Calculated properties

According to DFT-PBE, B2 ScIr (Pm-3m) has a volume of 16.8 Å³/atom. As measured, it has a volume of 16.48 Å³/atom (diffraction).
At the DFT (r2SCAN) level, A15 Nb3Ge shows a volume of 17.0 Å³/atom. When Nb3Ge (Pm-3n) is measured, the volume is 17.25 Å³/atom (diffraction).
According to optB86b-vdW, Pd3Si (Pnma) has a volume of 14.5 Å³/atom.
At the optB86b-vdW level, ZnGdCsTe3 (Cmcm) shows a volume of 35.7 Å³/atom. Experimentally, it has a volume of 35.98 Å³/atom (153 K, diffraction).
According to rVV10, LaCoGe3 (I4mm) has a volume of 19.5 Å³/atom. In experiments on it, the volume is 18.67 Å³/atom (diffraction).
According to r²SCANh, Cs2Ba3(P2O7)2 (P212121) has a volume of 17.7 Å³/atom. In the lab, it shows a volume of 17.60 Å³/atom (296 K, diffraction).
At the r²SCAN+D3 level, CeTe3 (Cmcm) shows a volume of 31.4 Å³/atom. When CeTe3 (Ama2) is measured, the volume is 31.13 Å³/atom (diffraction).
At the SCAN level, alpha-MnSO4 shows a volume of 11.9 Å³/atom. Experiment gives MnSO4 (Cmcm) a volume of 12.09 Å³/atom (diffraction).
At the hybrid DFT (HSE06) level, N6H24Sb4S3O12F12 (P3) (remark: it relaxed far from the starting structure) shows a volume of 10.9 Å³/atom.
According to DFT-PBE, B33 ZrNi (Cmcm) has a volume of 16.8 Å³/atom. Experiment gives it a volume of 16.65 Å³/atom (diffraction).
At the r²SCAN+rVV10 level, rock-salt RbF shows a volume of 21.8 Å³/atom. In experiments on it, the volume is 22.43 Å³/atom (diffraction).
At the hybrid DFT (HSE06) level, BaTe4O9 (C2/c) shows a volume of 17.5 Å³/atom. In the lab, it shows a volume of 16.88 Å³/atom (293 K, diffraction).